Computed values

Crystal  Space group  System  expt.  Theory  Remark  Result
Al3GaN4  No. 215  -  -  PBE  -  volume 10.9 Å³/atom
Nb4AsP3  No. 5  -  -  PBE  -  volume 16.4 Å³/atom
SiGe5N8  No. 9  C(N) (site 6 of 8), substituted fraction x = 1/16  -  r2SCAN  -  energy of substitution 2.82 eV
Ti4SiPd(11-20) slab  No. 187  4.5 Å thick film  -  PW91  -  E_surf 1.90 J/m^2
CdZrN2  No. 166  O(N), substituted fraction x = 1/14  -  PBEsol  -  a-axis lattice constant 3.297 Å; unit cell dimension c 16.25 Å; average nearest-neighbor distance at the 6-coordinate dopant site 2.411 Å; per-atom volume change ΔV/V0 0.511 %
CsGaS2-mC16  No. 15  V(Cs)[0], 32-atom cell, μi = μi(pure element)  -  PBEsol  doubtful  formation enthalpy 3.93 eV
Si3As3N  No. 176  -  -  PBEsol  without LO-TO splitting  ω_max(Γ) 832 cm^-1
PbSn4SeTe4  Fmm2  Sb substituting for Te (site 2 of 4), 1 in 12  -  PBE  doubtful  total spin moment per cell 0.378 μ_B; maximum site-projected spin moment 0.074 μ_B
epsilon-MoO3  -  2D sheet, 2 layers thick  -  vdW-DF-cx  -  hole eff. mass (directional harmonic avg.) 1.190 m_0
Al6As  No. 166  Ge(Al) (next to 5 Al and 1 As), 8.33% Ge substitution  -  r2SCAN  -  a-axis lattice constant 8.172 Å; unit cell dimension c 18.19 Å; average nearest-neighbor distance at the 6-coordinate dopant site 2.610 Å; per-atom volume change ΔV/V0 0.882 %
SrC2-I  -  -  volume 19.09 Å³/atom (diffraction)  r2SCAN+D3(BJ)  -  volume 18.8 Å³/atom
In2S3  R-3m  sheet, 1 layer  -  PBE+D3(BJ)  -  cleavage energy 0.35 J/m^2
SiGe3O8  C2  -  -  PBEsol  -  average distance from Si to its 4 nearest neighbors 1.631 Å; average distance from Ge to its 4 nearest neighbors 1.750 Å
MoReS4  Pmma  sheet, 1 layer  -  LDA (VWN)  -  electronic density of states near the Fermi level (within about 0.2 eV) 0.509 states/eV per atom
NbMoSe4  No. 187  Mo(Nb)[0], calculated in a cell of 24 atoms  -  PBE  doubtful  electronic density of states near the Fermi level (within about 0.4 eV) 0.320 states/eV per atom
Sn4Ge2HfSiO16  No. 69  -  -  mBJ  -  hole eff. mass (directional harmonic avg.) 2.532 m_0
Ga2SeS  -  2D sheet  -  SCAN  doubtful  IP 6.24 eV
TaTe4  P4/mcc  (110) surface, 18.8 Å film  -  PBE  -  E_surf 0.18 J/m^2
CdHgSSe  Pmm2  neutral Se-on-Hg antisite, 32-atom cell, from the pure elements  -  WC  doubtful: it includes the strain energy of another functional's geometry  formation enthalpy 1.82 eV
Al4GeO8  C2/m  (001) surface, 7.6 Å film  -  r2SCAN  doubtful: it includes the strain energy of another functional's geometry  E_surf 1.61 J/m^2
α-PbF2(010) slab  No. 62  7.7 Å thick film  bulk PbF2 (CaF2 type, Fm-3m): band gap 5.0 eV (approximate)  r2SCAN  -  calculated Eg (direct) 4.939 eV
CaMn5S6(100) slab  No. 12  5.5 Å thick film  -  PBE  not the ground state  calculated band gap 0.00 eV
W3Ge2Si4  No. 42  -  -  PBE  doubtful: it includes the strain energy of another functional's geometry  formation energy -0.16 eV/atom
HfCoNiSi2  I-4m2  (100) surface, 7.5 Å film  -  PBE  -  electronic density of states near the Fermi level (within about 0.2 eV) 0.775 states/eV per atom